Calculated properties

Task: estimate the r2SCAN+rVV10 result for AcPS (Pnma).
Answer: bulk modulus 71 GPa

Q: What does r²SCAN give for LaY2CoNiZnSi5S (Pmmn)?
A: The bulk modulus is 108 GPa.

Q: What does r²SCAN give for EuSc4O6 (Cmcm)?
A: The bulk modulus is 161 GPa.

Measurements on GeS2 (amorphous) find a bulk modulus of 13.5 GPa.
Task: estimate the r2SCAN+rVV10 result for orthorhombic GeS2 (Fdd2).
Answer: bulk modulus 23 GPa

Task: estimate the r2SCAN+rVV10 result for ordered Ba0.2Sr0.8O (R-3m).
Answer: bulk modulus 93 GPa

Task: estimate the r²SCAN result for KIr6GeAs3 (P-6m2).
Answer: bulk modulus 209 GPa

Task: estimate the r2SCAN+rVV10 result for Ni3Te (P6_3/mmc).
Answer: bulk modulus 168 GPa

Q: What does r²SCAN give for PbCd7Cl12F6 (P312)?
A: The bulk modulus is 15 GPa.

Q: What does r²SCAN give for ZrNbCoNiSi2 (Pmn2_1)?
A: The bulk modulus is 202 GPa.

Q: What does r²SCAN give for GdWO4Cl (C2/m)?
A: The bulk modulus is 75 GPa.

Q: What does r2SCAN+rVV10 give for Hf2O3Se (P4/nmm)?
A: The bulk modulus is 164 GPa.

Task: estimate the r²SCAN result for KTl3Cr2V2F12 (P-4m2).
Answer: bulk modulus 67 GPa

Q: What does r2SCAN+rVV10 give for Mg(BF4)2 (C2/m)?
A: The bulk modulus is 25 GPa.

Task: estimate the r2SCAN+rVV10 result for Sc4Zr9S24 (Cm).
Answer: bulk modulus 40 GPa

Task: estimate the r²SCAN result for L12 MgAg3.
Answer: bulk modulus 88 GPa

Task: estimate the r²SCAN result for SrCa2CdO4 (R-3m).
Answer: bulk modulus 116 GPa

Task: estimate the r²SCAN result for TbNiAl2 (Cmcm).
Answer: bulk modulus 97 GPa

Task: estimate the r²SCAN result for Ca2RuO4 (Pbca).
Answer: bulk modulus 138 GPa

Q: What does r²SCAN give for Ti4N3 (I4_132)?
A: The bulk modulus is 228 GPa.

Q: What does r2SCAN+rVV10 give for Hg3BeTe4 (P-43m)?
A: The bulk modulus is 47 GPa.

Q: What does r²SCAN give for K2TiGeO5 (P4/nmm)?
A: The bulk modulus is 87 GPa.

Task: estimate the r2SCAN+rVV10 result for Pd2OsTe6 (P-31m).
Answer: bulk modulus 64 GPa

Measurements on GeO2 (P42/mnm) find a bulk modulus of 247 GPa (powder, diamond-anvil X-ray diffraction).
Q: What does r²SCAN give for GeO2 (C2/c)?
A: The bulk modulus is 32 GPa.

Task: estimate the r²SCAN result for Zr2CN (R-3m).
Answer: bulk modulus 247 GPa